First-principles data

BaGaThN3 in P21/m was studied in DFT-HSE06, where its calculated least direct gap equals 2.57 eV, its calculated band gap with spin-orbit coupling equals 2.06 eV and its calculated least direct gap with spin-orbit coupling equals 2.53 eV.
Within DFT-r2SCAN, Ti3NbIn2 in Cmmm is found to have a colour CIELAB (L*) of 79, a colour CIELAB (a*) of 2, a colour CIELAB (b*) of 4 and a colour CIELAB (C*) of 4.
Rb2HfS4 in Pbca was studied in r2SCAN+rVV10 shifted to the HSE06 gap, where its refractive index at long wavelengths equals 2.16, its electronic permittivity equals 4.65, its refractive index at 589 nm equals 2.28, its birefringence at long wavelengths equals 0.133, its birefringence at 589 nm equals 0.191 and its Abbe number equals 11.
Within DFT-r2SCAN, Al7 Ba2 Sn1 in P4̄m2 is found to have a field gradient Vzz (Ba) of 2.80 ×10²¹ V/m², a field gradient's asymmetry (Ba) of 0.59, a quadrupole coupling size (Ba) of 16.0 MHz, a highest NQR line (Ba) of 8.43 MHz, a field gradient Vzz (Sn) of -14.3 ×10²¹ V/m² and a field gradient's asymmetry (Sn) of 0.00.
Within DFT-r2SCAN, Ag6 Ba1 Ge2 in P4/mmm is found to have a field gradient Vzz (Ba) of 2.62 ×10²¹ V/m², a field gradient's asymmetry (Ba) of 0.00, a quadrupole coupling size (Ba) of 15.0 MHz, a highest NQR line (Ba) of 7.49 MHz, a field gradient Vzz (Ge) of 8.78 ×10²¹ V/m² and a field gradient's asymmetry (Ge) of 0.00.
VCo3 in Pm-3m was studied in DFT-r2SCAN, where its elastic constant (C11) equals 296 GPa, its elastic constant (C12) equals 187 GPa and its elastic constant (C44) equals 187 GPa.
SrMgZn2Ge2 in P-3m1 was studied in DFT-r2SCAN, where its nearest neighbours (Zn–Ge) equals 2.49 Å, its nearest neighbours (Mg–Zn) equals 2.88 Å and its nearest neighbours (Sr–Ge) equals 3.25 Å.
Cs4 Pm3 S8 Tm1 in R3̄m was studied in DFT-HSE06 (remark: 4f levels left out), where its calculated band gap equals 2.96 eV.
Within DFT-r2SCAN, Co1 Hf1 K1 Se3 in P2₁/m is found to have a field gradient Vzz (K) of -1.18 ×10²¹ V/m², a field gradient's asymmetry (K) of 0.00, a quadrupole coupling size (K) of 1.72 MHz, a highest NQR line (K) of 0.861 MHz, a field gradient Vzz (Co) of 2.57 ×10²¹ V/m² and a field gradient's asymmetry (Co) of 0.07.
Ga1 Ge1 Pt1 in F4̄3m was studied in DFT-r2SCAN, where its mean Bader basin volume (Pt) equals 22.7 Å³, its mean Bader basin volume (Ga) equals 13.8 Å³ and its mean Bader basin volume (Ge) equals 16.5 Å³.
orthorhombic BaCu₂Se₂ was studied in DFT-r2SCAN, where its shear modulus equals 30.7 GPa, its Young's modulus equals 79.4 GPa, its Poisson ratio equals 0.29, its density equals 6.47 g/cm³, its hydrostatic bulk modulus equals 63.0 GPa and its universal anisotropy index equals 0.23.
Cs1 Cu1 Np1 Te3 in Cmcm was studied in r2SCAN+rVV10, where its electron mass (along a) equals 2.4 m_e, its electron mass (along c) equals 4.7 m_e and its electron mass (along b) equals 10 m_e.
Zr3Cu4Si6 in I4/mmm was studied in DFT-r2SCAN, where its mean Bader basin volume (Zr) equals 13.9 Å³, its mean Bader basin volume (Cu) equals 12.6 Å³ and its mean Bader basin volume (Si) equals 17.1 Å³.
C1 Cl1 Gd1 in C2/m was studied in r2SCAN+rVV10, where its nearest neighbours (C–C) equals 1.33 Å, its nearest neighbours (Gd–C) equals 2.34 Å and its nearest neighbours (Gd–Cl) equals 2.76 Å.
Ag1 Cs2 Np3 S8 in P1 was studied in r2SCAN+rVV10, where its electron mass (at 13° from [110]) equals 2.0 m_e and its electron mass (at 18° from b) equals 6.5 m_e.
Within r2SCAN+rVV10, Br8 Cs1 H2 V1 in P1̄ is found to have a volume of 27.6 Å³ per atom.
H1 Na3 O2 in Ima2 was studied in DFT-r2SCAN, where its electron mass (along c) equals 0.43 m_e, its electron mass (along b) equals 0.43 m_e and its electron mass (along a) equals 0.45 m_e.
Within DFT-r2SCAN, khibinskite (K₂ZrSi₂O₇) is found to have a volume of 14.1 Å³ per atom. Experiment gives it a volume of 14.20 Å³/atom (diffraction).
Within r2SCAN+U, LiFe(SO4)(OH) in P21/c is found to have a shear modulus of 31.6 GPa, a Young's modulus of 80.0 GPa, a Poisson ratio of 0.26, a density of 3.18 g/cm³, a hydrostatic bulk modulus of 50.9 GPa and a universal anisotropy index of 0.81.
Mo1 Rh9 Sc2 in P4/mmm was studied in DFT-r2SCAN, where its width of hyperbolic range equals 0.00 eV and its mean interband ε2 from 800 to 2500 nm equals 61.
Be1 F6 In1 V1 in P1 was studied in r2SCAN+U+rVV10, where its formation energy equals -2.94 eV per atom.
Within r2SCAN+rVV10, Ba1 Pd1 Te1 in P6₃/mmc is found to have a hole mass (in the ab plane) of 0.14 m_e and a hole mass (along c) of 1.0 m_e.
Within r2SCAN+U+rVV10, cesium hexabromotungstate(V) (CsWBr₆) in R3m is found to have a mean Bader basin volume (Cs) of 35.7 Å³, a mean Bader basin volume (W) of 13.2 Å³ and a mean Bader basin volume (Br) of 37.0 Å³.
Within DFT-r2SCAN, Ag1 Ga2 Na1 S4 in I4̄ is found to have an energy above hull of 11 meV/atom, a cohesive energy of 3.55 eV/atom and a density of 3.72 g/cm³.